Task: estimate the r²SCAN result for CsSn2Br5 (I4/mcm, No. 140) (under uniaxial strain of -3% in the [110] direction).
Answer: E(ε) − E(0) 2.796 meV per atom and tension-positive uniaxial stress -0.826 GPa

Q: What does r²SCAN give for Fe3Co3Pd2 (P4mm, No. 99)?
A: The net magnetic moment μ is 1.89 μ_B/atom.

Q: What does r²SCAN give for VCo2 (Immm) (on the lattice of VPt2) (remark: doubtful)?
A: The incompressibility is 42 GPa.

Q: What does GGA-PBEsol give for ordered Al0.5In0.5Bi2Se4 (P2/m, No. 10) (under uniaxial strain of -1% in the [100] direction) (remark: doubtful: it relaxed to a cell whose proportions differ from the given one's by over 8%)?
A: The volume per atom is 25.9 Å3/atom.

Q: What does r2SCAN+rVV10 give for Ag9Al5Ga (R3, No. 146)?
A: The volume per atom is 17.7 Å3/atom.

Task: estimate the r²SCAN result for C14 TiCr2 ((10-10) plane strained biaxially by -2.25%).
Answer: average DOS within approximately ±0.4 eV of the Fermi level 0.659 states/eV per atom and mean biaxial stress (tension positive) -8.333 GPa

Q: What does r²SCAN give for CaYAu2Sn2 (P-3m1)?
A: The computed bandgap energy is 0.00 eV.

Q: What does HSE give for VCrO2 (R-3m, No. 166) (↑↑↓)?
A: The maximum local spin moment is 3.603 μ_B.

Task: estimate the PET-OMAD-S (machine-learned potential) result for OsRuRh8 (P2/m, No. 10) ((100) plane strained biaxially by -3%).
Answer: E(ε) − E(0) 53.95 meV per atom and mean biaxial stress (tension positive) -23.13 GPa

Q: What does LDA give for MoPt2 (Immm, No. 71) (pressure: 12 GPa)?
A: The average DOS within approximately ±0.2 eV of the Fermi level is 0.576 states/eV per atom and the average Fermi velocity is 5.646 10⁵ m/s.

Q: What does PET-MAD-S 1.6+D3(BJ) (machine-learned potential) give for LiC2N3 (Cmcm)?
A: The incompressibility is 34 GPa.

Q: What does rigid-ion Morse (force field) give for orthorhombic CaTiO3?
A: The volume per atom is 11.2 Å3/atom.
In the lab, it shows a volume of 11.18 Å³/atom (298 K, diffraction).

Task: estimate the PET-OMat-S (machine-learned potential) result for TaCr2 (Fd-3m, No. 227).
Answer: GH 74.82 GPa, Young's modulus (Voigt–Reuss–Hill average) 203.2 GPa, C11 330.5 GPa, C12 192.6 GPa, C44 79.01 GPa and VRH Poisson's ratio 0.358

Q: What does r²SCAN give for Zr2CuAsP (P3m1, No. 156) (pressure: 5 GPa)?
A: The a-axis lattice constant is 3.817 angstrom, the lattice constant c is 13.24 angstrom, the density is 6.995 g/cm³, the average distance from each atom to its closest neighbor is 2.470 angstrom, the minimum distance from Cu to its nearest neighbors is 2.205 angstrom and the largest Cu–ligand distance in the first coordination shell is 2.209 angstrom.

Task: estimate the LAK result for BeZnGe2N4 (Ama2, No. 40) (remark: doubtful: it includes the strain energy of another functional's geometry).
Answer: relative energy E_rel (reference: I-4 ordering) 70.38 meV per atom

Q: What does AM05 give for SrPtGe (P213)?
A: The average DOS within approximately ±0.4 eV of the Fermi level is 0.271 states/eV per atom.

Q: What does GW (G₀W₀@HSE06) give for BiTl2FeO6 (R3, No. 146) (remark: not the ground state)?
A: The computed bandgap energy is 1.77 eV.

Q: What does r²SCAN give for C7H5N3O6 (P-1, No. 2) (remark: doubtful: it includes the strain energy of another functional's geometry)?
A: The heat of formation is -0.11 eV/atom.

Task: estimate the GGA-PBEsol result for In2GaBP4 (Amm2, No. 38).
Answer: volume per atom 20.0 Å3/atom

Task: estimate the CAM-B3LYP result for AsF4 (P1).
Answer: computed minimum direct band gap 10.15 eV

Q: What does PET-OMat-S (machine-learned potential) give for ZrTiSi (I4/mmm, No. 139)?
A: The lowest optical-branch frequency at the BZ center (negative for an imaginary mode) is 135.4 cm-1.

Q: What does r²SCAN give for Sc4Ru (R-3m, No. 166)?
A: The average DOS within approximately ±0.2 eV of the Fermi level is 0.999 states/eV per atom.

Q: What does r²SCAN give for Y2Pt4PbGa (P312, No. 149)?
A: The computed bandgap energy is 0.00 eV.

Q: What does r²SCAN give for TiIr5 (F-43m)?
A: The volume per atom is 15.5 Å3/atom.